Relaxed structures from a DFT study of Si on S's site in Sb2S3 (Pnma)

They can include metastable forms and reference structures, such as a clean host or a free molecule. Learned potentials proposed many of the starting structures, and made any amorphous part.

A periodic cell (S35Sb24Si, charge +1, atomic moments summing to 0.5 μB), relaxed in r2SCAN+rVV10 with forces of up to 0.11 eV/Å left:
60
Lattice="0 0 -11.2231 0 -11.4668 0 -11.522 0 0" pbc="T T T"
Sb -0.055 -10.445 -11.205
Sb -7.613 -10.298 -11.212
Sb -5.71 -6.949 -10.56
Sb -9.544 -6.908 -10.397
Sb -2.056 -6.884 -10.346
S -9.691 -1.475 -10.216
S -5.846 -1.467 -10.181
S -1.993 -1.502 -10.191
S -5.827 -9.231 -9.503
S -9.586 -9.183 -9.393
S -1.863 -9.18 -9.427
Sb -3.924 -2.601 -8.921
Sb -0.08 -2.553 -8.911
Sb -7.745 -2.54 -8.881
S -7.657 -6.276 -8.708
S -3.869 -6.329 -8.672
S -0.002 -6.277 -8.624
Sb -0.079 -8.408 -7.405
S -3.895 -0.575 -7.441
S -7.766 -0.5 -7.417
S -0.049 -0.508 -7.401
Sb -7.618 -8.355 -7.333
Sb -3.87 -8.44 -7.096
S -5.831 -3.457 -6.665
S -1.978 -3.446 -6.657
S -9.651 -3.392 -6.602
S -9.59 -7.168 -6.051
S -5.733 -7.214 -5.952
S -1.921 -7.378 -5.906
Sb -5.786 -1.164 -5.668
Sb -1.985 -1.185 -5.664
Sb -9.636 -1.132 -5.633
Sb -7.736 -4.489 -4.903
Sb -0.093 -4.532 -4.888
S -4.041 -10.229 -4.787
Sb -3.897 -4.581 -4.841
S -7.69 -10.008 -4.5
S -3.906 -2.288 -3.908
S -0.087 -2.27 -3.901
S -7.728 -2.248 -3.886
Sb -8.687 -7.8 -3.782
Sb -1.751 -9.213 -3.645
Sb -5.664 -8.981 -3.482
S -5.813 -5.199 -3.123
S -1.977 -5.244 -3.129
S -9.712 -5.115 -3.136
Si -10.676 -9.192 -2.796
S -9.796 -10.924 -1.874
S -1.92 -11.036 -1.779
S -5.73 -10.942 -1.77
Sb -5.793 -3.216 -1.578
Sb -1.946 -3.224 -1.601
Sb -9.639 -3.155 -1.469
S -11.443 -8.143 -1.007
S -7.699 -8.027 -0.918
S -3.804 -8.019 -0.935
S -7.717 -4.342 -0.32
S -3.871 -4.326 -0.326
S -0.028 -4.319 -0.307
Sb -3.821 -10.359 -0.125

A periodic cell (S71Sb48Si, charge +3, atomic moments summing to 0.5 μB), relaxed in r2SCAN+rVV10:
120
Lattice="0 11.4668 -11.2231 0 -11.4668 -11.2231 -11.522 0 -11.2231" pbc="T T T"
S -11.481 -0.489 -29.802
Sb -11.494 2.982 -29.837
Sb -9.606 -1.115 -28.007
Sb -11.505 -4.515 -27.299
S -7.428 1.49 -26.983
S -11.5 -2.26 -26.3
S -7.658 -2.289 -26.253
Sb -8.565 3.627 -26.144
S -9.638 6.329 -25.579
S -9.596 -5.236 -25.545
Si -10.478 2.047 -25.315
S -9.616 0.385 -24.278
S -5.59 0.517 -24.251
Sb -9.579 -3.243 -24.017
Sb -5.726 -3.211 -24.036
S -7.641 3.375 -23.461
S -11.483 -7.98 -23.311
S -7.693 7.138 -22.76
S -11.515 -4.334 -22.72
S -7.636 -4.31 -22.749
S -11.494 7.154 -22.724
Sb -7.553 1.084 -22.587
Sb -3.803 1.128 -22.461
Sb -11.488 -10.305 -22.444
Sb -11.376 1.08 -22.228
Sb -5.71 4.524 -21.761
Sb -9.555 4.534 -21.655
Sb -9.546 -6.878 -21.602
S -9.596 -1.46 -21.416
S -5.723 -1.444 -21.422
S -1.878 -1.45 -21.391
S -9.581 10.011 -21.404
S -9.615 2.146 -20.806
S -5.795 2.235 -20.772
S -9.569 -9.135 -20.555
S -1.88 2.331 -20.56
Sb -11.513 -2.57 -20.136
Sb -7.646 -2.514 -20.134
Sb -3.807 -2.528 -20.126
Sb -11.492 8.938 -20.082
Sb -7.648 8.965 -20.083
S -7.779 5.083 -19.982
S -7.484 -6.32 -19.939
S -11.448 5.177 -19.9
S -3.943 5.182 -19.932
S -11.48 -6.293 -19.811
S -11.502 -0.532 -18.632
S -7.65 -0.5 -18.628
S -3.826 -0.51 -18.615
Sb -3.958 3.106 -18.575
S -7.668 10.98 -18.587
Sb -7.512 -8.347 -18.45
Sb -11.488 3.162 -18.36
Sb -7.744 3.085 -18.28
S -9.552 -3.446 -17.863
S -5.737 -3.431 -17.843
S -1.894 -3.423 -17.84
S -5.762 8.025 -17.838
S -9.576 8.082 -17.804
S -9.463 -7.244 -17.269
S -2.026 4.242 -17.305
S -5.584 -7.188 -17.151
S -5.847 4.223 -17.159
S -1.827 -7.166 -17.11
S -9.596 4.3 -17.079
Sb -9.591 -1.172 -16.881
Sb -5.751 -1.163 -16.864
Sb -5.735 10.287 -16.868
Sb -1.919 -1.167 -16.841
Sb -11.507 -4.538 -16.139
Sb -7.641 -4.497 -16.108
Sb -7.678 6.937 -16.057
Sb -3.834 6.893 -16.056
Sb -3.813 -4.548 -16.019
S -3.617 -10.079 -15.814
S -11.461 1.42 -15.769
S -7.733 1.439 -15.801
S -3.892 1.376 -15.676
S -0.127 1.462 -15.703
S -11.503 -2.282 -15.162
S -7.66 -2.26 -15.094
S -3.83 -2.269 -15.073
S -3.811 9.165 -15.093
Sb -2.386 3.259 -15.01
Sb -5.494 -8.912 -14.631
Sb -9.587 2.605 -14.582
Sb -5.755 2.625 -14.609
Sb -1.802 -8.909 -14.515
S -1.867 6.291 -14.351
S -5.73 -5.21 -14.319
S -1.891 -5.213 -14.308
S -5.727 6.229 -14.318
S -1.829 -10.926 -12.96
S -9.614 0.564 -12.99
S -5.845 0.571 -12.982
Sb -5.761 -3.203 -12.802
Sb -9.593 -3.154 -12.691
Sb -1.909 -3.23 -12.74
Sb -1.884 8.285 -12.743
S -0.089 3.059 -12.537
S -3.784 3.427 -12.245
S -3.729 -8.016 -12.122
S -7.696 3.463 -12.129
S -3.845 -4.314 -11.514
S -3.781 7.158 -11.528
Sb -7.715 1.107 -11.304
Sb -3.983 1.229 -11.201
Sb -5.728 4.547 -10.602
Sb -1.85 -6.887 -10.43
Sb -1.925 4.583 -10.359
S -1.904 -1.465 -10.171
S -5.741 -1.433 -10.189
S -5.616 2.222 -9.56
S -1.804 2.256 -9.503
Sb -3.83 -2.545 -8.904
S -3.728 5.176 -8.725
S -3.844 -0.521 -7.396
Sb -3.696 3.154 -7.134
S -1.917 -3.45 -6.659
Sb -1.898 -1.201 -5.646

A periodic cell (S71Sb48Si, charge -2), relaxed in r2SCAN+rVV10:
120
Lattice="0 11.4668 -11.2231 0 -11.4668 -11.2231 -11.522 0 -11.2231" pbc="T T T"
Sb -11.52 2.854 -29.205
Sb -9.704 -1.1 -28.019
Si -11.516 1.229 -27.088
S -7.671 1.381 -27.015
S -7.681 -2.287 -26.311
Sb -9.597 2.495 -25.806
S -9.619 -5.18 -25.567
S -9.606 6.256 -25.532
S -5.816 0.496 -24.17
S -9.592 0.54 -24.14
Sb -9.598 -3.166 -24.036
Sb -5.771 -3.184 -24.029
S -7.654 3.467 -23.32
S -7.704 -4.278 -22.772
S -7.678 7.176 -22.756
Sb -7.684 1.164 -22.419
Sb -3.808 1.21 -22.4
Sb -5.754 4.548 -21.686
Sb -9.679 -6.832 -21.575
Sb -9.602 4.564 -21.64
S -9.607 -1.457 -21.377
S -5.773 -1.459 -21.382
S -1.915 -1.469 -21.374
S -9.612 9.999 -21.373
S -9.595 -9.175 -20.718
S -1.926 2.293 -20.717
S -9.605 2.315 -20.622
S -5.706 2.323 -20.617
Sb -7.684 -2.543 -20.108
Sb -3.845 -2.538 -20.1
Sb -7.68 8.935 -20.092
S -7.74 -6.212 -19.879
S -3.866 -6.234 -19.898
S -7.653 5.233 -19.897
S -3.777 5.255 -19.877
S -0.007 -0.576 -18.618
S -7.693 -0.517 -18.597
S -3.852 -0.507 -18.613
S -7.677 10.965 -18.613
Sb -7.713 -8.241 -18.402
Sb -7.652 3.214 -18.398
Sb -3.805 3.226 -18.403
S -9.608 -3.435 -17.824
S -5.766 -3.431 -17.836
S -1.915 -3.447 -17.844
S -9.617 8.021 -17.84
S -5.766 8.039 -17.834
S -9.632 -7.177 -17.083
S -5.792 -7.174 -17.119
S -1.942 -7.194 -17.103
S -9.582 4.272 -17.103
S -5.729 4.291 -17.119
S -1.887 4.289 -17.085
Sb -5.732 -1.16 -16.86
Sb -5.808 10.315 -16.863
Sb -9.611 -1.168 -16.844
Sb -1.858 -1.111 -16.809
Sb 0 -4.556 -16.174
Sb -3.813 -4.551 -16.084
Sb -7.72 6.918 -16.09
Sb -7.67 -4.565 -16.04
Sb -3.862 6.903 -16.039
S -3.851 1.378 -15.79
S -3.861 -10.03 -15.731
S -7.662 1.436 -15.732
S -0.006 -2.264 -15.159
S -7.683 -2.295 -15.071
S -3.848 -2.285 -15.091
S -3.846 9.171 -15.069
Sb -1.921 2.488 -14.587
Sb -5.787 -8.97 -14.474
Sb -9.589 2.533 -14.452
Sb -5.736 2.496 -14.472
Sb -1.939 -8.932 -14.449
S -5.756 -5.214 -14.312
S -1.913 -5.181 -14.343
S -5.771 6.254 -14.313
S -1.924 6.254 -14.308
S -1.93 -10.955 -12.953
S -9.594 0.513 -12.952
S -5.708 0.493 -12.948
S -1.934 0.536 -12.917
Sb -9.599 -3.191 -12.795
Sb -5.763 -3.184 -12.803
Sb -1.939 -3.168 -12.812
Sb -1.934 8.275 -12.795
S -3.894 -8.051 -12.25
S 0 -8.025 -12.218
S -7.629 3.416 -12.249
S -3.864 3.466 -12.102
S 0.001 3.471 -12.144
S -0.006 -4.247 -11.564
S -3.827 -4.28 -11.546
S -3.85 7.178 -11.531
S -0.003 7.169 -11.536
Sb -0.002 -10.264 -11.186
Sb -7.716 1.209 -11.176
Sb -3.846 1.165 -11.196
Sb -0.003 1.198 -11.197
Sb -5.762 4.547 -10.467
Sb -1.84 -6.833 -10.356
Sb -1.914 4.564 -10.418
S -5.753 -1.461 -10.161
S -1.921 -1.456 -10.154
S -5.817 2.324 -9.394
S -1.919 2.314 -9.4
Sb -0.002 -2.567 -8.889
Sb -3.841 -2.543 -8.885
Sb 0 8.848 -8.916
S -0.002 -6.169 -8.742
S 0 5.218 -8.65
S -3.836 -0.515 -7.376
S -0.005 -0.523 -7.369
Sb -3.868 3.214 -7.176
Sb 0.001 3.192 -7.147
S -1.923 -3.433 -6.602
Sb -1.928 -1.168 -5.62
Sb -0.007 -4.549 -4.841
S -0.002 1.451 -4.506
S -0.003 -2.282 -3.849

A periodic cell (S71Sb48Si), relaxed in r2SCAN+rVV10:
120
Lattice="0 11.4668 -11.2231 0 -11.4668 -11.2231 -11.522 0 -11.2231" pbc="T T T"
S -11.506 -0.518 -29.81
Sb -9.72 -1.126 -28.018
Sb -11.488 -4.576 -27.445
S -7.559 1.422 -27.035
Si -11.194 1.036 -26.538
S -7.665 -2.307 -26.28
Sb -9.415 2.936 -26.268
S -9.62 -5.21 -25.59
S -9.596 6.286 -25.547
S -10.182 0.397 -24.644
S -5.687 0.553 -24.235
Sb -5.765 -3.181 -24.083
Sb -9.607 -3.196 -24.044
S -11.495 -8.019 -23.436
S -7.637 3.487 -23.409
S -11.511 -4.324 -22.752
S -7.694 -4.269 -22.784
S -7.652 7.169 -22.764
S -11.494 7.187 -22.742
Sb -3.775 1.088 -22.631
Sb -11.463 -10.281 -22.464
Sb -7.572 1.299 -22.321
Sb -9.543 -6.867 -21.697
Sb -9.58 4.545 -21.689
Sb -5.794 4.572 -21.704
S -9.606 -1.418 -21.425
S -5.767 -1.411 -21.416
S -1.889 -1.443 -21.382
S -9.578 10.035 -21.387
S -5.782 2.221 -20.774
S -9.605 -9.128 -20.665
S -9.523 2.291 -20.673
S -1.848 2.297 -20.621
Sb -7.683 -2.508 -20.161
Sb -11.501 -2.515 -20.134
Sb -3.834 -2.522 -20.148
Sb -11.488 8.908 -20.137
Sb -7.658 8.96 -20.092
S -11.514 -6.241 -19.89
S -7.709 -6.185 -19.897
S -3.79 -6.198 -19.895
S -3.854 5.126 -19.89
S -11.453 5.197 -19.911
S -7.624 5.207 -19.92
S -11.506 -0.51 -18.594
S -7.682 -0.503 -18.615
S -3.841 -0.517 -18.614
Sb -0.004 3.112 -18.646
S -7.644 10.986 -18.617
Sb -7.559 -8.257 -18.53
Sb -11.47 3.164 -18.428
Sb -7.654 3.182 -18.399
Sb -3.827 3.124 -18.322
S -5.759 -3.44 -17.856
S -1.915 -3.445 -17.893
S -9.597 7.985 -17.858
S -9.58 -3.435 -17.834
S -5.754 8.03 -17.845
S -9.591 -7.174 -17.201
S -5.719 -7.181 -17.148
S -1.848 -7.203 -17.142
S -1.879 4.106 -17.1
S -9.546 4.261 -17.129
S -5.726 4.268 -17.086
Sb -9.588 -1.171 -16.856
Sb -5.741 -1.178 -16.868
Sb -5.798 10.305 -16.892
Sb -1.917 -1.177 -16.85
Sb -3.816 -4.576 -16.085
Sb -11.504 -4.549 -16.07
Sb -7.65 -4.546 -16.09
Sb -7.704 6.92 -16.091
Sb -3.839 6.895 -16.05
S -3.775 -10.014 -15.802
S -11.453 1.444 -15.759
S -3.825 1.37 -15.751
S -7.629 1.44 -15.74
S -0.005 -2.314 -15.185
S -11.511 -2.283 -15.089
S -7.657 -2.293 -15.076
S -3.824 -2.299 -15.118
S -3.819 9.156 -15.067
Sb -5.694 -8.898 -14.606
Sb -1.86 -8.888 -14.566
Sb -1.854 2.515 -14.559
Sb -5.704 2.545 -14.534
Sb -9.55 2.578 -14.502
S -1.896 -5.213 -14.364
S -5.728 -5.214 -14.332
S -5.745 6.239 -14.32
S -1.895 6.236 -14.317
S -1.847 -10.954 -13.049
S -9.539 0.537 -12.977
S -5.728 0.555 -12.926
S -2.075 0.552 -12.893
Sb -9.58 -3.18 -12.788
Sb -5.737 -3.202 -12.795
Sb -1.907 -3.244 -12.787
Sb -1.913 8.26 -12.81
S -3.766 -8.036 -12.197
S -7.655 3.48 -12.179
S -0.001 3.471 -12.192
S -3.863 3.501 -12.081
S -3.812 -4.321 -11.525
S -3.836 7.198 -11.536
Sb -0.045 1.114 -11.417
Sb -7.631 1.187 -11.266
Sb -3.833 1.23 -11.099
Sb -1.83 4.561 -10.479
Sb -1.963 -6.92 -10.434
Sb -5.641 4.651 -10.424
S -5.731 -1.468 -10.178
S -1.912 -1.451 -10.161
S -1.903 2.331 -9.402
S -5.786 2.402 -9.359
Sb -3.825 -2.547 -8.878
S -3.833 -0.511 -7.386
Sb -3.775 3.201 -7.233
S -1.909 -3.44 -6.62
Sb -1.918 -1.186 -5.628

A periodic cell (S71Sb48Si, charge +2), relaxed in r2SCAN+rVV10:
120
Lattice="0 11.4668 -11.2231 0 -11.4668 -11.2231 -11.522 0 -11.2231" pbc="T T T"
S -11.519 -0.497 -29.803
Sb -9.575 -1.168 -28.045
S -7.505 1.423 -27.01
S -7.678 -2.29 -26.308
Sb -8.74 3.509 -26.306
S -9.669 6.313 -25.574
S -9.594 -5.243 -25.544
Si -10.768 2.09 -25.41
S -9.915 0.396 -24.469
S -5.648 0.5 -24.244
Sb -9.605 -3.223 -24.032
Sb -5.75 -3.215 -24.04
S -11.445 3.262 -23.661
S -11.514 -8.017 -23.4
S -7.667 3.426 -23.445
S -7.655 -4.302 -22.759
S -7.723 7.125 -22.766
Sb -3.822 1.073 -22.553
Sb -11.505 -10.302 -22.469
Sb -7.629 1.219 -22.405
Sb -9.616 -6.874 -21.671
Sb -5.718 4.501 -21.731
Sb -9.494 4.537 -21.634
S -9.606 -1.454 -21.425
S -5.74 -1.438 -21.413
S -1.918 -1.448 -21.396
S -9.611 10.011 -21.41
S -9.609 2.203 -20.774
S -5.837 2.174 -20.783
S -9.603 -9.131 -20.626
S -1.881 2.291 -20.602
Sb -11.518 -2.557 -20.155
Sb -7.672 -2.528 -20.148
Sb -3.832 -2.543 -20.143
Sb -7.691 8.916 -20.11
S -3.727 -6.256 -19.923
S -7.663 -6.218 -19.942
S -7.692 5.144 -19.934
S -3.911 5.101 -19.903
S -11.478 5.185 -19.896
Sb -7.538 -8.325 -18.641
S -11.514 -0.533 -18.636
S -7.674 -0.517 -18.623
S -3.83 -0.547 -18.588
Sb -0.084 3.04 -18.638
S -7.705 10.947 -18.602
Sb -11.483 3.169 -18.386
Sb -7.704 3.122 -18.337
Sb -3.89 3.068 -18.331
S -9.587 -3.451 -17.868
S -5.769 8.02 -17.88
S -5.772 -3.464 -17.843
S -1.917 -3.438 -17.823
S -9.616 8.048 -17.804
S -9.599 -7.195 -17.298
S -5.648 -7.214 -17.212
S -1.842 -7.201 -17.102
S -1.953 4.087 -17.139
S -9.582 4.274 -17.11
S -5.813 4.258 -17.13
Sb -9.606 -1.184 -16.88
Sb -5.731 10.279 -16.892
Sb -5.779 -1.196 -16.842
Sb -1.953 -1.191 -16.839
Sb -3.857 -4.589 -16.055
Sb -0.019 -4.569 -16.062
Sb -7.674 -4.537 -16.125
Sb -7.7 6.908 -16.062
Sb -3.847 6.883 -16.099
S -3.687 -10.076 -15.843
S -11.461 1.413 -15.757
S -7.692 1.423 -15.775
S -3.903 1.383 -15.789
S -7.691 -2.297 -15.103
S -3.85 -2.308 -15.09
S -3.836 9.151 -15.128
S 0 -2.327 -15.041
Sb -5.585 -8.98 -14.618
Sb -1.835 -8.917 -14.554
Sb -5.759 2.532 -14.543
Sb -9.579 2.565 -14.528
Sb -1.957 2.558 -14.487
S -1.923 6.23 -14.358
S -1.935 -5.252 -14.316
S -5.772 -5.243 -14.334
S -5.757 6.235 -14.336
S -1.861 -10.958 -13.009
S -9.562 0.546 -12.963
S -5.795 0.518 -12.974
S -2.04 0.49 -12.983
Sb -5.781 -3.24 -12.798
Sb -1.934 -3.237 -12.792
Sb -1.919 8.241 -12.816
Sb -9.626 -3.168 -12.72
S -3.784 -8.048 -12.155
S -3.888 3.446 -12.172
S -7.672 3.465 -12.154
S -3.869 -4.334 -11.524
S 0 -4.322 -11.533
S -3.824 7.155 -11.543
S -0.011 7.16 -11.519
Sb -0.055 1.022 -11.218
Sb -7.657 1.15 -11.239
Sb -3.842 1.155 -11.249
Sb -5.77 4.568 -10.544
Sb -1.968 -6.922 -10.423
Sb -1.944 4.601 -10.359
S -5.798 -1.476 -10.177
S -1.92 -1.469 -10.191
S -1.841 2.266 -9.545
S -5.756 2.361 -9.393
Sb -3.862 -2.555 -8.897
Sb -0.007 8.948 -8.888
S -0.012 -6.283 -8.639
S -3.857 -0.515 -7.421
Sb -3.751 3.156 -7.164
S -1.944 -3.456 -6.67
Sb -1.904 -1.204 -5.657
Sb -0.015 -4.572 -4.892
S -0.02 -2.299 -3.928

A periodic cell (S71Sb48Si, charge -1, atomic moments summing to 0.5 μB), relaxed in r2SCAN+rVV10:
120
Lattice="0 11.4668 -11.2231 0 -11.4668 -11.2231 -11.522 0 -11.2231" pbc="T T T"
Sb -11.511 3.102 -29.555
Sb -9.667 -1.132 -28.071
Sb -11.521 -4.552 -27.364
Si -11.512 1.28 -27.186
S -7.629 1.414 -27.019
S -7.688 -2.292 -26.314
Sb -9.592 2.539 -25.858
S -9.62 -5.202 -25.565
S -9.597 6.25 -25.544
S -5.77 0.521 -24.186
S -9.606 0.552 -24.22
Sb -9.605 -3.197 -24.022
Sb -5.773 -3.196 -24.035
S -11.518 -8.04 -23.419
S -11.515 3.475 -23.42
S -7.638 3.472 -23.369
S -7.699 -4.295 -22.768
S -7.669 7.171 -22.765
Sb -11.519 1.188 -22.493
Sb -7.704 1.186 -22.455
Sb -11.519 -10.303 -22.441
Sb -3.844 1.173 -22.433
Sb -9.599 4.556 -21.688
Sb -5.773 4.552 -21.672
Sb -9.612 -6.907 -21.621
S -9.605 -1.45 -21.386
S -5.771 -1.455 -21.393
S -1.915 -1.481 -21.39
S -9.608 9.988 -21.39
S -9.602 -9.192 -20.664
S -9.599 2.305 -20.673
S -1.909 2.275 -20.66
S -5.734 2.297 -20.648
Sb -7.682 -2.54 -20.119
Sb -3.844 -2.546 -20.118
Sb -11.521 8.845 -20.139
Sb -7.679 8.926 -20.111
S -11.514 -6.248 -19.902
S -7.695 -6.246 -19.899
S -3.843 -6.246 -19.916
S -11.519 5.204 -19.92
S -7.669 5.222 -19.909
S -3.811 5.221 -19.892
S -0.002 -0.572 -18.641
S -7.683 -0.518 -18.602
S -3.846 -0.511 -18.624
S -7.675 10.96 -18.622
Sb -7.653 -8.279 -18.418
Sb -11.518 3.187 -18.411
Sb -7.677 3.199 -18.41
Sb -3.85 3.184 -18.417
S -1.917 -3.451 -17.862
S -9.61 8.016 -17.861
S -9.6 -3.442 -17.828
S -5.758 -3.441 -17.839
S -5.768 8.03 -17.838
S -9.601 -7.192 -17.134
S -5.753 -7.182 -17.128
S -1.916 -7.19 -17.127
S -9.602 4.274 -17.126
S -5.756 4.28 -17.126
S -1.903 4.272 -17.133
Sb -5.736 -1.171 -16.86
Sb -1.877 -1.138 -16.854
Sb -5.794 10.3 -16.859
Sb -9.597 -1.176 -16.847
Sb -7.671 -4.569 -16.065
Sb -3.821 -4.552 -16.084
Sb -7.705 6.916 -16.089
Sb -3.853 6.898 -16.065
S -3.836 -10.031 -15.753
S -7.68 1.434 -15.753
S -3.882 1.407 -15.797
S -7.673 -2.301 -15.084
S -3.833 -2.289 -15.095
S -0.001 -2.266 -15.146
S -3.848 9.165 -15.083
Sb -1.919 2.532 -14.638
Sb -5.762 -8.941 -14.512
Sb -1.92 -8.935 -14.483
Sb -9.599 2.531 -14.484
Sb -5.752 2.524 -14.513
S -5.748 -5.217 -14.323
S -1.905 -5.202 -14.34
S -5.774 6.248 -14.326
S -1.926 6.247 -14.322
S -1.921 -10.959 -12.966
S -9.596 0.508 -12.967
S -5.745 0.518 -12.966
S -1.906 0.546 -12.997
Sb -9.594 -3.195 -12.801
Sb -5.751 -3.195 -12.805
Sb -1.922 -3.198 -12.795
Sb -1.931 8.27 -12.803
S -3.836 -8.036 -12.192
S -7.678 3.428 -12.199
S -3.872 3.469 -12.152
S 0 7.161 -11.555
S -3.825 -4.296 -11.539
S -0.001 -4.298 -11.534
S -3.853 7.17 -11.543
Sb -7.671 1.172 -11.212
Sb -3.814 1.185 -11.233
Sb -5.734 4.55 -10.458
Sb -1.908 4.553 -10.469
Sb -1.894 -6.907 -10.395
S -5.75 -1.455 -10.168
S -1.917 -1.45 -10.161
S -1.916 2.301 -9.454
S -5.778 2.295 -9.433
Sb -3.838 -2.538 -8.892
Sb 0.001 -2.547 -8.896
S -3.839 -0.515 -7.378
S 0 -0.525 -7.37
Sb -3.832 3.199 -7.192
S -1.922 -3.442 -6.606
Sb -1.93 -1.177 -5.624
Sb 0 -4.568 -4.842
S 0.001 1.435 -4.528
S 0 -2.297 -3.861

A periodic cell (S71Sb48Si, charge +1, atomic moments summing to 0.5 μB), relaxed in r2SCAN+rVV10:
120
Lattice="0 11.4668 -11.2231 0 -11.4668 -11.2231 -11.522 0 -11.2231" pbc="T T T"
S -11.496 -0.51 -29.825
Sb -9.637 -1.163 -28.071
Sb -11.507 -4.586 -27.333
S -7.48 1.423 -27.022
Si -11.03 1.151 -26.381
S -11.507 -2.325 -26.342
S -7.68 -2.283 -26.309
Sb -9.231 3.049 -26.313
S -9.593 -5.222 -25.558
S -9.594 6.286 -25.555
S -10.114 0.35 -24.596
S -5.631 0.546 -24.246
Sb -5.75 -3.184 -24.05
Sb -9.597 -3.191 -24.036
S -11.478 -8.016 -23.421
S -11.487 3.444 -23.432
S -7.621 3.464 -23.436
S -7.668 -4.275 -22.77
S -11.495 7.18 -22.756
S -7.651 7.164 -22.763
S -11.5 -4.307 -22.75
Sb -3.752 1.089 -22.615
Sb -11.439 -10.295 -22.48
Sb -7.544 1.277 -22.346
Sb -9.533 -6.883 -21.718
Sb -9.549 4.54 -21.713
Sb -5.751 4.563 -21.693
S -9.59 -1.428 -21.421
S -5.743 -1.416 -21.414
S -1.893 -1.447 -21.397
S -9.576 10.023 -21.405
S -5.769 2.207 -20.779
S -9.569 -9.134 -20.669
S -9.513 2.278 -20.708
S -1.829 2.304 -20.596
Sb -7.665 -2.518 -20.165
Sb -11.491 -2.534 -20.142
Sb -3.821 -2.53 -20.144
Sb -11.495 8.926 -20.143
Sb -7.663 8.932 -20.113
S -11.48 -6.251 -19.89
S -7.651 -6.201 -19.928
S -3.755 -6.215 -19.93
S -3.85 5.118 -19.891
S -11.443 5.197 -19.943
S -7.61 5.193 -19.932
Sb -0.014 3.082 -18.675
Sb -7.51 -8.278 -18.579
S -11.494 -0.521 -18.608
S -7.662 -0.512 -18.613
S -3.818 -0.521 -18.608
S -7.676 10.957 -18.6
Sb -11.451 3.182 -18.429
Sb -7.64 3.181 -18.389
Sb -3.824 3.113 -18.32
S -1.905 -3.441 -17.865
S -5.748 8.024 -17.852
S -9.574 -3.442 -17.844
S -5.745 -3.445 -17.846
S -9.594 8.018 -17.845
S -9.54 -7.18 -17.244
S -5.67 -7.185 -17.172
S -1.826 -7.181 -17.148
S -1.867 4.081 -17.113
S -9.537 4.282 -17.141
S -5.725 4.268 -17.083
Sb -9.578 -1.176 -16.865
Sb -5.748 -1.182 -16.856
Sb -1.937 -1.19 -16.857
Sb -5.749 10.286 -16.871
Sb -11.508 -4.559 -16.087
Sb -3.827 -4.57 -16.086
Sb -7.653 -4.548 -16.094
Sb -7.686 6.918 -16.076
Sb -3.833 6.891 -16.075
S -3.717 -10.024 -15.817
S -11.435 1.439 -15.779
S -7.628 1.439 -15.747
S -3.805 1.374 -15.741
S -11.507 -2.297 -15.101
S -7.647 -2.292 -15.09
S -3.812 -2.296 -15.111
S -3.821 9.159 -15.097
Sb -5.609 -8.896 -14.599
Sb -1.82 -8.896 -14.568
Sb -5.701 2.541 -14.512
Sb -1.847 2.464 -14.523
Sb -9.535 2.572 -14.517
S -5.729 -5.218 -14.332
S -1.899 -5.225 -14.338
S -1.9 6.23 -14.331
S -5.747 6.254 -14.329
S -1.819 -10.954 -13.045
S -9.541 0.531 -12.986
S -5.726 0.526 -12.951
S -2.023 0.507 -12.895
Sb -9.575 -3.178 -12.787
Sb -5.729 -3.213 -12.791
Sb -1.897 -3.228 -12.787
Sb -1.903 8.255 -12.823
S -3.731 -8.036 -12.183
S -7.639 3.464 -12.199
S -3.827 3.463 -12.143
S -3.811 -4.32 -11.523
S -3.832 7.187 -11.544
Sb -0.024 1.123 -11.333
Sb -7.616 1.173 -11.274
Sb -3.816 1.201 -11.14
Sb -5.624 4.637 -10.45
Sb -1.801 4.56 -10.511
Sb -1.931 -6.921 -10.438
S -5.744 -1.458 -10.164
S -1.904 -1.454 -10.167
S -1.863 2.305 -9.47
S -5.749 2.381 -9.396
Sb -3.823 -2.553 -8.889
S -3.828 -0.522 -7.39
Sb -3.743 3.213 -7.227
S -1.903 -3.446 -6.631
Sb -1.896 -1.187 -5.639
